crystal	space group	system	theory	volume [Å³/atom]	expt.
NpNbO6	P-1	NSP calculation	DFT (r2SCAN)	15.5	-
CsHgScSe3	P21/m	-	HSEsol	29.6	-
Cd2SbI	I-42d	-	r2SCAN+rVV10	37.1	-
SmMoO3	Pnma	-	r2SCAN+U	12.8	-
LiCo4AlO8	F-43m	-	r2SCAN+U	8.9	-
CsCuGeSe3	P4212	-	hybrid DFT (HSE06)	33.5	-
YTa7O19	Pm	-	hybrid DFT (HSE06)	13.3	-
Ge2Nb2N5	P-3m1	-	DFT (r2SCAN)	11.8	-
LaN	F-43m	-	hybrid DFT (HSE06)	21.9	LaN (Fm-3m): volume = 18.50 Å³/atom (diffraction)
MgRhB	Pnma	-	DFT (r2SCAN)	12.3	-
LiCoB4	Cmmm	-	DFT (r2SCAN)	8.1	-
YAl3(BO3)3(OH)3	R3	-	r2SCAN+rVV10	8.2	-